With r²SCAN+D3(BJ), we obtain for the (010) BiSeI surface in Pnma (6.3 Å film) a calculated smallest valence-to-conduction band gap at the same k-point of 1.680 eV. In experiments on BiSeI (Pnma), the smallest direct gap is 1.39 eV (film, room-temperature photoluminescence peak).
Calculations on the (010) CuGeSiP3 surface in Cm (3.7 Å film) with HSE06 hybrid DFT yield a calculated smallest valence-to-conduction band gap at the same k-point of 1.628 eV.
With DFT (PBEsol), we obtain for the (001) surface of Ba4GeBr4 in C2/m (10.0 Å film) a calculated smallest valence-to-conduction band gap at the same k-point of 0.425 eV.
Calculations on the (010) BeHgS2 surface in Pmn21 (7.6 Å film) with HISS yield a calculated smallest valence-to-conduction band gap at the same k-point of 2.750 eV.
Calculations on the (100) LuCoO3 perovskite surface (10.8 Å film) with DFT (PBEsol) (remark: doubtful: the gap is so narrow that the bands may be crossed or inverted) yield a calculated smallest valence-to-conduction band gap at the same k-point of 0.073 eV.
With PBEsol+U, we obtain for the (100) ordered Sr0.5Ca0.5CrO4 surface in I-4m2 (11.1 Å film) a calculated smallest valence-to-conduction band gap at the same k-point of 2.734 eV.
Calculations on the (110) surface of CsInBr3 in Fm-3m (16.1 Å film) with HSE06 hybrid DFT yield a calculated smallest valence-to-conduction band gap at the same k-point of 1.994 eV.
Calculations on the (101) surface of ZnAl2Se4 in I-42m (9.7 Å film) with vdW-DF2 yield a calculated smallest valence-to-conduction band gap at the same k-point of 1.918 eV. Experimentally, bulk ZnAl2Se4 (I-4) has a band gap of 3.5 eV (single crystal, 298 K).
Calculations on the (100) CaMgSi2P4 surface in I-4 (12.6 Å film) with DFT (PBEsol) yield a calculated smallest valence-to-conduction band gap at the same k-point of 0.958 eV.
With DFT (PBEsol), we obtain for the (110) Ga2AsBi surface in I-42d (14.9 Å film) a calculated smallest valence-to-conduction band gap at the same k-point of 0.259 eV.
With DFT-LDA, we obtain for the (110) surface of In2GeS in I-42d (8.5 Å film) a calculated smallest valence-to-conduction band gap at the same k-point of 0.753 eV.
Calculations on the (11-20) BeCd3S2Te2 surface in R3m (6.3 Å film) with HSE06 hybrid DFT yield a calculated smallest valence-to-conduction band gap at the same k-point of 2.483 eV.
Calculations on the (100) FrLiPo surface in P4/nmm (15.4 Å film) with HSE06 hybrid DFT yield a calculated smallest valence-to-conduction band gap at the same k-point of 1.920 eV.
Calculations on the (110) surface of Cs2SiH6 in Fm-3m (11.8 Å film) with HSE06 hybrid DFT yield a calculated smallest valence-to-conduction band gap at the same k-point of 3.292 eV.
With HSE06 hybrid DFT, we obtain for the (010) InTiF5 surface in Imm2 (4.5 Å film) a calculated smallest valence-to-conduction band gap at the same k-point of 4.248 eV.
Calculations on the (010) BeZn2S3 surface in Imm2 (5.5 Å film) with r²SCAN+D3(BJ)-ATM yield a calculated smallest valence-to-conduction band gap at the same k-point of 3.253 eV.